First-principles data

2H-WS2 by LAK → theoretical direct band gap 1.992 eV; vs experiment: smallest direct gap = 1.98 eV (300 K, A exciton transition energy, exciton binding not added)
In1 O4 Sc1 Zn1 (R3m, #160) by HSEsol → theoretical largest spacing between adjacent energy levels near the Fermi level 3.557 eV, theoretical electronic gap between occupied and empty levels 3.557 eV
eta-TiNi3 (P63/mmc), (0001) surface, 14.4 Å film by PBEsol → electron work function 5.1 eV
ordered Mg0.5Zn0.5Se, (11-20) surface slab, about 8 Å thick ({110} on the underlying cubic axes), with Te for the outermost Se by GLLB-SC → theoretical bandgap energy 3.9 eV
Al1 As1(110) surface, 22.3 Å film by PBEsol+D3 → surface energy per unit area 1.0 J/m^2
TlTaS3 (Pnma), (010) surface, 5.2 Å film by rev-vdW-DF2 (remark: doubtful: it includes the strain energy of another functional's geometry) → surface energy per unit area 0.5 J/m^2
Cd1 Mg1 O3 Zn1(11-20) surface (P3m1, #156), 8.4 Å film by MACE-MPA-0 (machine-learned potential) → surface energy per unit area 0.8 J/m^2
ordered Al0.5Ga1.5O3 (Cm, #8) by PBE → theoretical bandgap energy 2.5 eV; vs experiment: Al0.5Ga1.5O3 (alloy, monoclinic beta, C2/m): band gap = 5.15 eV (film, XPS energy loss onset)